Calculated properties

At the GW (G0W0 from r2SCAN) level, low-barium disilicate (start: r²SCAN) shows a calculated Eg of 7.99 eV. At the r2SCAN+rVV10 level, Rb2Cr3S4 (Cm) shows a ΔEf of -1.08 eV per atom. At the r2SCAN+rVV10 level, bismuth beryllium chloride (BiBeCl5) (C2/c) shows an energy above the convex hull of competing phases of 27 meV atom⁻¹. According to r2SCAN, EuTa4C3N2 (R-3m) has a largest local moment of 6.54 μB, a net magnetization of 0.00 T, an abs(P(EF)) of 0.0 % and a FM stabilisation energy against the most favourable competing order of -4 meV per magnetic atom. According to PBE, Ca2BiO2(AsO4) (Cmc21) has an atomic volume of 15.3 Å³/atom. In experiments on Ca2BiO2(AsO4) (Cmc21), the volume is 14.75 Å³/atom (diffraction). According to PBE, Sc2Ni3B6 (Cmmm) has a ΔEf of -0.58 eV per atom. At the HSE06 level, BiSnSbO6 (P312) shows a calculated minimum direct band gap of 3.88 eV. At the r2SCAN+U level, Li2V(PO4)F2 (Pc) (remark: the magnetic order is undecided) shows a net magnetization of 0.20 μB/atom. According to r2SCAN, L12 NbRh3 has a density of 11.53 g/cm^3, a cohesive energy of 6.24 eV per atom and a Fermi-level density of states of 0.501 per eV per atom. According to r2SCAN, strontium gadolinium tantalate (Sr2GdTaO6) (I4/m) (remark: the magnetic order is undecided) has a largest local moment of 6.83 μB, a net magnetization of 0.57 T and a FM stabilisation energy against the most favourable competing order of 0.0 meV per magnetic atom. According to PBE, Ba2NBr (R-3m) has a density of 5.14 g/cm^3, an energy above the convex hull of competing phases of -84 meV atom⁻¹ and a cohesive energy of 3.82 eV per atom. At the r2SCAN level, Lu12Ni5Zn2 (Imm2) (remark: the magnetic order is undecided) shows a largest local moment of 0.09 μB, a net magnetization of 0.03 T, an abs(P(EF)) of 3 % and a FM stabilisation energy against the most favourable competing order of 2 meV per magnetic atom. According to r2SCAN+U, beryllium nickel fluoride (BeNiF5) (P1) has a ΔEf of -2.51 eV per atom. At the r2SCAN level, intermetallic MnRuIr (P4/mmm) shows a ΔEf of -0.23 eV per atom. At the r2SCAN level, intermetallic Hf2NiPt (Pmma) shows a density of 14.57 g/cm^3, an energy above the convex hull of competing phases of 28 meV atom⁻¹, a cohesive energy of 6.60 eV per atom and a Fermi-level density of states of 0.49 per eV per atom. At the PBEsol+DMFT at 600 K level, strontium lead nickel oxide (SrPb2NiO6) (R3) (double counting: following, kelvin: 600) shows a proportion of states on the magnetic ions at that gap's poorer edge of 1 %. According to r2SCAN+U+rVV10, titanium vanadium molybdenum oxide (TiVMo2O6) (R3) has a density of 5.78 g/cm^3 and an energy above the convex hull of competing phases of 24 meV atom⁻¹. According to r2SCAN, yttrium manganese germanide (YMn2Ge2) (I4/mmm) has a bulk modulus B of 86 GPa. According to HSE06, Ba2CuZn2Sb3 (P63/mmc) has an atomic volume of 29.4 Å³/atom. At the r2SCAN level, rubidium cadmium oxide (Rb6CdO4) (P63mc) shows a ΔEf of -1.18 eV per atom. At the r2SCAN+rVV10 level, potassium sodium lanthanum oxide (KNaLa2O4) (Pmma) shows a bulk modulus B of 72 GPa. At the r2SCAN+rVV10 level, Tl2AgSbSe3 (P213) shows a bulk modulus B of 22 GPa. According to r2SCAN+rVV10, manganese zinc arsenide (MnZn2As2) (P-3m1) has a ΔEf of -0.24 eV per atom. At the HSE06 level, pyrochlore lutetium titanate shows an atomic volume of 11.3 Å³/atom.